ordered SrHf₀.₅Zr₀.₅O₃(100) slab (I4/m), film thickness 11.5 Å
functional: DFT-HSE06
VBM depth below vacuum: 6.95 eV

Ge3Si2 (Cm)
functional: AM05
calculated largest energy gap near the Fermi level: 0.400 eV
calculated energy of the lowest unoccupied state relative to the highest occupied state: 0.400 eV
lab value: Si0.4Ge0.6 (alloy, amorphous): optical gap = 1.41 eV (film, hydrogenated alloy)

In4SbP3 (P-43m)
functional: revPBE+D3(BJ)
bulk modulus B0: 59 GPa

NiCu2, (111) film, about 13 Å thick, with Pt for the outermost Cu
functional: DFT-PBEsol
work function φ: 5.65 eV

intermetallic NiAu(10-10) slab (R-3m), film thickness 6.5 Å
functional: DFT-PBEsol
net magnetic moment μ: 0.31 μB per atom

gallium oxide Ga₂O₃, (100)-oriented slab, with a thickness of about 12 Å
functional: HSE06@PBE
calculated band gap Eg: 3.97 eV

MnP-type PtSi
functional: DFT-PBE
average DOS within approximately ±0.2 eV of the Fermi level: 0.224 states/eV per atom

Mg4GeSnO8 (P3m1), Ag substituting for Mg (site 2 of 2), 1 in 8
functional: DFT (LDA)
substitution energy: 6.45 eV

hexagonal GaP(10-10) slab, film thickness 13.3 Å
functional: HSE06@PBE
calculated band gap Eg: 2.01 eV
lab value: GaP (P63mc): band gap = 2.19 eV (nanostructure, film, 10 K, photoluminescence excitation)

GeSi2 (C2/m), neutral Ge vacancy, under -3% of biaxial strain in the (001) plane ({311} on the underlying cubic axes), 36-atom cell, Ge-rich
functional: DFT-r2SCAN
remark: doubtful: it includes the strain energy of another functional's geometry
formation energy: 3.05 eV

Y₃Sc₃FeSbP (Pm)
functional: DFT (LDA)
average DOS within approximately ±0.4 eV of the Fermi level: 0.983 states/eV per atom
mixing energy relative to Y₃Sc₃FeSb₂ and Y₃Sc₃FeP₂ in the Amm2 structure: 7.836 meV atom⁻¹

2H-AlN(10-10) slab, film thickness 5.4 Å
functional: PBEsol+D3(BJ)
calculated band gap Eg: 2.61 eV
lab value: bulk AlN (P63mc): band gap = 6.0 eV (direct)

PbSiGe₂(11-20) slab (R3m), film thickness 10.6 Å
functional: DFT (LDA)
work function φ: 4.76 eV

ordered Mg₀.₅Zn₀.₅O (P4/mmm)
functional: PET-OMat-S (machine-learned potential)
mixing energy relative to MgO and ZnO in the Fm-3m structure: -7.157 meV atom⁻¹

ordered Mg₀.₂₅Hg₀.₂₅Zn₀.₅O(11-20) slab (P3m1), film thickness 6.7 Å
functional: WC
remark: doubtful: it includes the strain energy of another functional's geometry
surface formation energy: 0.99 J/m2

ceria (CeO2) (Fm-3m), neutral O interstitial, 24-atom cell, Ce-rich
functional: DFT-r2SCAN
remark: doubtful: it includes the strain energy of another functional's geometry
formation energy: 7.34 eV

FeCoNi2 (Pmmm), (110) surface, 4.0 Å film
functional: DFT-r2SCAN
calculated band gap Eg: 0.00 eV

ordered Sn₀.₂₅Ge₀.₇₅ (P3m1), substitutional P on the Ge site (P_Ge) (next to 1 Ge and 3 Sn), 1 out of 27
functional: DFT-PBEsol
a-axis lattice constant: 4.157 angstrom
c: 6.845 angstrom
mean dopant–neighbour distance over the 4 closest atoms: 2.535 angstrom
relative change in volume per atom: -0.240 %

osmium silicide OsSi (R3), neutral antisite Si on the Os sublattice (Si_Os) (13-fold site), (111) biaxial strain ε = +1%, 32-atom cell, Si-rich limit
functional: DFT-PBEsol
formation energy: 1.38 eV

rock-salt InP (Fm-3m), (110) surface, 3.9 Å film
functional: DFT-PBEsol
mean distance to the closest neighbouring atom: 2.530 angstrom
geometric slab thickness excluding atomic radii: 2.171 angstrom
separation of the closest pair of atoms: 2.530 angstrom

rock salt ScN(001) slab (Fm-3m), film thickness 4.5 Å
functional: DFT-r2SCAN
E_vac − E_CBM: 2.58 eV

HfSTe (P3m1), two-dimensional crystal, 1 monolayer
functional: vdW-DF-C09
average DOS within approximately ±0.2 eV of the Fermi level: 0.221 states/eV per atom

scandium gallium oxide ScGaO₃ (Cm)
functional: DFT-PBEsol
mean atomic volume: 11.2 A^3/atom

intermetallic Ti₃MoAl₈ (Amm2), neutral Ti vacancy (V_Ti) (site 3 of 3), supercell size: 36 atoms, reference: pure elements
functional: PET-OMat-S (machine-learned potential)
formation energy: 1.46 eV